Computed values

Calculations on an ultrathin sheet of In3AlGa2Se4Te2 with DFT (PBEsol) yield a hole mass (harmonic mean over directions) of 0.249 m_e and an energy of mixing from In3Ga3Se4Te2 and In3Al3Se4Te2 as such sheets of -3.018 meV/atom. Calculations on the (010) surface of TaNbAsP [Imm2] (6.8 Å film) with rev-vdW-DF2 yield a work function of 4.89 eV. With MACE-MPA-0 (machine-learned potential), we obtain for the (11-20) surface plane of trigonal Y3C2I [#164] (3.7 Å slab) a surface energy of 0.87 J/m2. Calculations on lead on the aluminum site in tetragonal aluminum monophosphide [#119] (biaxial ε∥ = -0.8% on (001), 6.25% Pb) with DFT-LDA (remark: doubtful: the moment doesn't fit the electron count, so bands are partly filled on this k-mesh) yield a net spin moment of the cell of 0.884 μB and a largest spin moment on one atom of 0.098 μB. With DFT (PBEsol), we obtain for the (010) surface plane of orthorhombic Nb2GeS [#44] (5.2 Å slab) a surface energy of 2.22 J/m2. With DFT (PBEsol), we obtain for neutral antisite tantalum on the silicon sublattice (next to 5 Si, 2 Ta and 3 W) in orthorhombic TaWSi4 [#65] (36-atom host supercell) a mean outward shift of the defect site's first shell of neighbours of 0.053 Å and a largest shift of a host atom of 0.069 Å. Calculations on InSbTe3 [R3m] with PBE+D3(BJ) yield a volume of 30.8 Å³/atom. With PBE+D3(BJ), we obtain for an ultrathin sheet of monoclinic ordered HfSe1.5S0.5 [#8] (N = 2 layers) an ionization energy of 5.56 eV. With DFT (PBE), we obtain for the (10-10) surface plane of hexagonal antiperovskite Ba3NBi (20.2 Å slab) a surface energy of 0.37 J/m2. With DFT (PBEsol), we obtain for the (010) surface plane of baddeleyite-type titanium(IV) oxide [#14] (7.3 Å slab) a surface energy of 1.94 J/m2. Measurements on TiO2 (rutile, P42/mnm) find a mean surface energy of 2.2 J/m² (calorimetry). With DFT (PBE), we obtain for an ultrathin sheet of rhombohedral iron dichloride [#166] (1-layer-thick film) a work function of 5.37 eV. Calculations on a neutral nitrogen-site vacancy (next to 3 Ga and 1 Sc) in trigonal ordered Sc0.25Ga0.25Al0.5N [#156] (vs. pure elements, 32 atoms/cell) with DFT (PBEsol) yield a formation energy of 3.04 eV. Calculations on the (11-20) surface of NbVN2 [P3m1] (6.2 Å film) with WC yield a calculated band gap of 0.00 eV. With DFT-LDA, we obtain for the (11-20) surface plane of trigonal Nb3W2Mo [#156] (6.8 Å slab) a density of states within about 0.2 eV of the Fermi level of 1.073 states/eV per atom. Calculations on the (010) surface plane of orthorhombic CoFe [#65] (4.0 Å slab) with DFT (PBEsol) (remark: doubtful) yield a density of states within about 0.2 eV of the Fermi level of 0.787 states/eV per atom. Calculations on tetragonal SrPbBa2Ti4O12 [#139] with DFT (PBEsol) yield a volume of 12.2 Å³/atom. With PBE+D3(BJ), we obtain for a sheet of LaScTe3 [P3m1] (2 layers) a cleavage energy of 0.40 J/m2. With HSE06@PBE, we obtain for the (100) surface plane of polar orthorhombic zirconium(IV) oxide (5.3 Å slab) an electron affinity of 2.91 eV. In experiments on ZrO2 (phase not stated), the electron affinity is 2.07 eV. Calculations on M'-yttrium orthotantalate with r2SCAN meta-GGA yield a lattice constant a of 5.121 Å, a lattice constant b of 5.466 Å, a lattice constant c of 5.310 Å and a β of the conventional cell of 96.44 °. In experiments on it, a = 5.109, c = 5.296 Å (powder, synchrotron X-ray diffraction, on the paper's own axes). With SevenNet-l3i5 (machine-learned potential), we obtain for an ultrathin sheet of orthorhombic ordered W0.5Mo0.5S0.5Te1.5 [#26] (1-layer-thick film) (remark: doubtful: it includes the strain energy of another functional's geometry) a formation energy of -0.32 eV/atom. Calculations on rhombohedral GST-124 [#160] with LAK (remark: doubtful: it includes the strain energy of another functional's geometry) yield a formation energy of 0.01 eV/atom. Measurements on GeSb2Te4 (layered tetradymite-like, R-3m) find a formation enthalpy of -79.14 kJ/mol (298 K, silver-saturated, extrapolated from 455-505 K, EMF of galvanic cells). With DFT (PBEsol), we obtain for base-centered orthorhombic (BCO) NiTi (remark: doubtful) a mean Fermi velocity of 2.107 10⁵ m/s. Calculations on the (10-10) surface plane of wurtzite mercury(II) sulfide (3.7 Å slab) with DFT (PBE) yield an electron affinity of 4.59 eV. Calculations on a neutral germanium-site vacancy in Heusler Ni2ZnGe (vs. pure elements, 32 atoms/cell) with DFT (PBEsol) yield a formation energy of 1.70 eV.